Computed values

NiRe2O8 (nickel(II) perrhenate) in P-3m1 was studied in mBJ, where its calculated band-gap energy equals 3.97 eV.
Within DD-RSH-CAM, RuNaF6 in P312 is found to have a calculated band-gap energy of 8.61 eV.
Sn3Si4C3 in R3m (+1% biaxial strain in the (0001) plane) was studied in HISS, where its calculated band-gap energy equals 0.00 eV.
Within DFT-PBEsol, BiCaO3 in R3 is found to have a calculated band-gap energy of 1.80 eV.
AgKC2 in P4/mmm was studied in DD-RSH-CAM, where its calculated band-gap energy equals 4.69 eV.
Within optB88-vdW, SnNi3 in P63/mmc (-0.8% biaxial strain in the (0001) plane) is found to have a calculated band-gap energy of 0.00 eV. Experimentally, unstrained SnNi3 (P63/mmc) has a band gap of 0 eV (metallic, no gap).
Within BLYP, NaMoTl2F6 in Fm-3m is found to have a calculated band-gap energy of 0.97 eV.
Within B1WC, Ag2ZnSiS4 in Pmn21 is found to have a calculated band-gap energy of 2.46 eV. When Ag2ZnSiS4 (monoclinic, Pc) is measured, the band gap is 3.28 eV (direct).
α-ThSi2-type lanthanum digermanide (+1.5% uniaxial strain along [001], other dimensions held) was studied in DFT-PBEsol, where its calculated band-gap energy equals 0.00 eV. Experiment gives unstrained LaGe2 (ThSi2 type (tI12), I41/amd) a band gap of 0 eV (a metal, no gap).
AlGaIn2As4 in P-4m2 was studied in hybrid DFT (HSE06), where its calculated band-gap energy equals 1.12 eV.
Ca2PF in Pmmn was studied in hybrid DFT (HSE06), where its calculated band-gap energy equals 1.90 eV.
anatase titanium(IV) oxide in I41/amd was studied in PBE0, where its calculated band-gap energy equals 4.35 eV. When it is measured, the band gap is 3.2 eV (anatase, bulk value).
Zr2VSe3Te3 in P3m1 was studied in r2SCAN+rVV10, where its calculated band-gap energy equals 0.00 eV.
Within DFT (r2SCAN), β-gallium mononitride is found to have a calculated band-gap energy of 2.12 eV. Experimentally, it has a band gap of 3.23 eV (zincblende, direct, modulated photoreflectance).
ScInSb2Te6 in R3m was studied in rVV10, where its calculated band-gap energy equals 0.00 eV.
Within hybrid DFT (HSE06), Ga2TeSe in R-3m (+3% shear strain between [11-20] and [1-100]) is found to have a calculated band-gap energy of 0.00 eV. Experimentally, GaTe0.5Se0.5 (alloy, monoclinic, C2/m) has a band gap of 1.8 eV (nanostructure, photoluminescence).
Within MS2, Ti2WIn in P4/mmm (+1% uniaxial strain along [110]) is found to have a calculated band-gap energy of 0.00 eV.
RhIr2Mg6 in P-3m1 was studied in SCAN, where its calculated band-gap energy equals 0.00 eV.
HfSeTe in P3m1 (at 3 GPa) was studied in hybrid DFT (HSE06), where its calculated band-gap energy equals 0.00 eV.
In2Ag2S3Se in C2 was studied in r2SCANh, where its calculated band-gap energy equals 1.34 eV.
Al2In4AsPSb4 in C2 was studied in hybrid DFT (HSE06), where its calculated band-gap energy equals 0.67 eV.
Li2SrGeS2Se2 in C2 (+2% biaxial strain in the (001) plane) was studied in RS-DDH, where its calculated band-gap energy equals 3.03 eV.
Within DFT-PBEsol, K2LiAs in R3m is found to have a calculated band-gap energy of 0.23 eV.
Within hybrid DFT (HSE06), CsNa2SbSeS3 in Cm is found to have a calculated band-gap energy of 3.25 eV.
Within vdW-DF-C09, LiNaK2SSe in Pmm2 (+1% biaxial strain in the (100) plane, other dimensions held) is found to have a calculated band-gap energy of 2.52 eV.
ScMgNS in P4/mmm was studied in hybrid DFT (HSE06), where its calculated band-gap energy equals 1.63 eV.
SnAuSb2 in Cmmm was studied in DFT-PBEsol, where its calculated band-gap energy equals 0.00 eV.
SnMoW in I4/mmm (-1% biaxial strain in the (001) plane) was studied in hybrid DFT (HSE06), where its calculated band-gap energy equals 0.00 eV.
Within hybrid DFT (HSE06), SnLa2Te in R-3m is found to have a calculated band-gap energy of 0.00 eV.
SrSbH in R3m was studied in GLLB-SC, where its calculated band-gap energy equals 1.15 eV.
N (elemental nitrogen) in C2/c was studied in r2SCAN+D3(BJ), where its calculated band-gap energy equals 8.03 eV. Experimentally, N2 (Pa-3) has an optical gap of 8.5 eV (film, 6 K, VUV absorption).
ZnCaSi in C2/m was studied in DFT-PBEsol, where its calculated band-gap energy equals 0.00 eV.